PBEsol+DMFT gives Nb2Rh2GaBi in I-42d a largest local d moment surviving at long times in the paramagnet of 0.000 μB and a max. instantaneous d moment of 1.731 μB.

r²SCAN gives Pd2Si in P63/mmc (at 10 GPa) a (V − V_0)/V_0 of -4.859 %.

PBEsol predicts that Ga2AlTe4 in No. 42 has a N(E) within ~0.4 eV of E_F of 0.230 states/eV per atom.

PBEsol predicts that EuCuSH in No. 129 has a ρ of 7.053 g/cm³, an avg. NN distance r_NN of 2.366 Å, a unit cell dimension a of 3.781 Å, a c of 8.187 Å and an average H-site bond length (8 nearest neighbors) of 2.509 Å.

PET-MAD-S 1.6 (machine-learned potential) predicts that MgLi2SiTe4 in No. 121 has a G_VRH of 12.84 GPa, an E_Hill of 33.48 GPa, a C11 of 41.75 GPa, a C12 of 26.97 GPa, a C13 of 20.60 GPa and a C33 of 37.13 GPa.

HSE06 gives ZrAu6Al in No. 123 a calculated E_g of 0.00 eV.

PET-OMAD-S (machine-learned potential) predicts that LuScNb2Si2 in No. 46 has a volume per atom of 18.6 Å3/atom.

GFN1-xTB (tight binding) gives ordered Ge0.125Si0.875 in No. 166 (+2.4% (0001) biaxial strain) a volume per atom of 24.2 Å3/atom.

PBEsol predicts that CrAg5 in No. 12 has a volume per atom of 16.4 Å3/atom.

PBEsol gives Mg2Cd3ZnSe6 in P2/m a formation energy from the elements of -0.69 eV atom⁻¹.

BEEF-vdW gives Ti2AlN in P63/mmc (-1.6% uniaxial strain along [0001]) a N(E) within ~0.2 eV of E_F of 0.472 states/eV per atom.

r²SCAN predicts that Mn4GeTe5 in No. 166 (remark: not the ground state) has a C13 of 36.72 GPa, a C33 of 94.53 GPa, a C44 of 35.53 GPa, a maximum local spin moment of 4.710 μB, a Poisson's ratio (Hill) of 0.258 and a longitudinal acoustic velocity (polycrystalline average) of 4.031 km/s.

HSE06 predicts that Co2CrGaO6 in No. 146 ((0001) plane strained biaxially by +1.6%, remaining dimensions unchanged) has a net spin moment of 0.30 Bohr magnetons per atom.

r²SCAN predicts that HfNi4S4 in No. 121 (-0.5% (110) biaxial strain) has a N(E) within ~0.2 eV of E_F of 0.830 states/eV per atom, a ΔE vs. the undeformed cell of 0.333 meV/atom and a mean in-plane normal stress in the tension-positive convention of -0.666 GPa.

rev-vdW-DF2 gives Ta2Al in I4/mmm a N(E) within ~0.2 eV of E_F of 0.968 states/eV per atom and an avg. Fermi velocity v_F of 3.010 10⁵ m/s.

RPA@r²SCAN gives Au3In in I4/mmm a formation energy from the elements of -0.14 eV atom⁻¹.

PBEsol gives sulphur (S) in No. 221 (under 1.5 GPa) a N(E) within ~0.2 eV of E_F of 0.440 states/eV per atom, a G_VRH of 18.74 GPa, an E_Hill of 53.04 GPa, a C11 of 159.0 GPa, a C12 of 76.34 GPa and a C44 of 10.33 GPa. As measured, S (Fddd) at ambient pressure has a Young's modulus of 19.4 GPa. As measured, S (orthorhombic, Fddd) has a shear modulus of 5.3 GPa (single crystal, 298 K, isotropic aggregate value).

HSEsol gives Mn3IrRhTe8 in Cm (at 4 GPa) (remark: doubtful: it relaxed to a cell whose proportions differ from the given one's by over 8%) a N(E) within ~0.4 eV of E_F of 0.272 states/eV per atom, a spin polarization near the Fermi level of 55.53 % and a maximum local spin moment of 4.449 μB.

PBEsol predicts that VMo3 in No. 225 (under 7.5 GPa) has a reflectance (589 nm) of 57.58 % and a refractive index at 193 nm of 0.830.

LDA predicts that Co3CuN in No. 221 (remark: doubtful; without LO-TO splitting) has a top zone-centre optical mode of 601 cm⁻¹.

LDA predicts that ordered SrHgIn0.5Ga2.5 in No. 5 has a N(E) within ~0.2 eV of E_F of 0.319 states/eV per atom.

HISS+SOC gives La2SiO2 in No. 139 a calculated E_g of 0.00 eV.

LDA gives Zr5CrN6 in No. 12 (remark: not the ground state) a net spin moment of 0.22 Bohr magnetons per atom.

HSE06 gives InTlF6 in No. 148 (remark: doubtful: it includes the strain energy of another functional's geometry) a formation energy from the elements of -2.25 eV atom⁻¹.

r²SCAN predicts that NaGaBi in C2/m (+2.4% shear strain between [100] and [010]) has a N(E) within ~0.2 eV of E_F of 0.069 states/eV per atom and a ΔE vs. the undeformed cell of 0.192 meV/atom.

OFR2 gives InGaAs2 in Fd-3m a N(E) within ~0.4 eV of E_F of 0.548 states/eV per atom.

r²SCAN predicts that CdCr2VO6 in R3 (remark: doubtful: the run may have ended in a false, metastable or unconverged electronic or spin state) has a calculated E_g of 0.00 eV.

PBEsol+D3(BJ) predicts that AgC4N3 in Ima2 (+1.6% biaxial strain in the (010) plane) has a calculated E_g of 3.42 eV.

PBEsol predicts that Zr3O in P6322 (+0.5% biaxial strain in the (0001) plane) has a volume per atom of 17.5 Å3/atom. Experimentally, unstrained Zr3O (R-3c) has a volume of 17.83 Å³/atom (diffraction).

EAM (force field) gives TaMo15 in No. 221 (+1.5% (001) biaxial strain) a volume per atom of 16.0 Å3/atom.

PBEsol predicts that VTaSiC3 in P3m1 has a N(E) within ~0.2 eV of E_F of 0.460 states/eV per atom.

HSE06+D3(BJ) predicts that silver difluoride (AgF2) in No. 71 ((010) plane strained biaxially by +4.5%, remaining dimensions unchanged) (remark: doubtful: the run may have ended in a false, metastable or unconverged electronic or spin state) has a N(E) within ~0.2 eV of E_F of 0.146 states/eV per atom.